Simulation summary

Calculations on the (001) surface of B1 BaS (16.1 Å film) with PBE+D3(BJ) yield a surface formation energy of 0.47 J m⁻².
Calculations on a (110) film of GaAs (about 10 Å thick, with P for the outermost As) with GGA-PBEsol yield an ionization energy of 5.12 eV.
Calculations on orthorhombic BaTiO₃ with GGA-PBEsol yield a calculated maximum bandgap in the neighbourhood of the Fermi energy of 2.343 eV and a calculated gap between the highest occupied and lowest unoccupied levels of 2.343 eV. When BaTiO3 (perovskite, P4mm) is measured, the band gap is 3.3 eV (approximate).
Calculations on Al₂In₂PAs₃ (Pmm2, orthorhombic) with GGA-PBE yield an Al–neighbour distance averaged over the 4 closest atoms of 2.479 Å.
With PET-MAD-S 1.6+D3(BJ) (machine-learned potential), we obtain for an As-on-Se substitution (AsSe) (site 3 of 4) in HfZr₂S₂Se₄ (P3m1, trigonal) (1 in 16) an energy of substitution of 2.18 eV.
With HSEsol, we obtain for 2H-CdI2 (P-3m1) a calculated direct gap E_g,dir of 3.441 eV. Measurements on CdI2 (P63mc) find a smallest direct gap of 3.8 eV (at an unstated temperature, by optical reflectivity, on a single crystal).
With HSEsol, we obtain for YScNb2O8 (P2) a calculated bandgap of 5.12 eV.
Calculations on Hf₄Zr₂C₅N (Pm, monoclinic) with PW91 yield a DOS near E_F (about ±0.4 eV) of 0.161 states/eV per atom.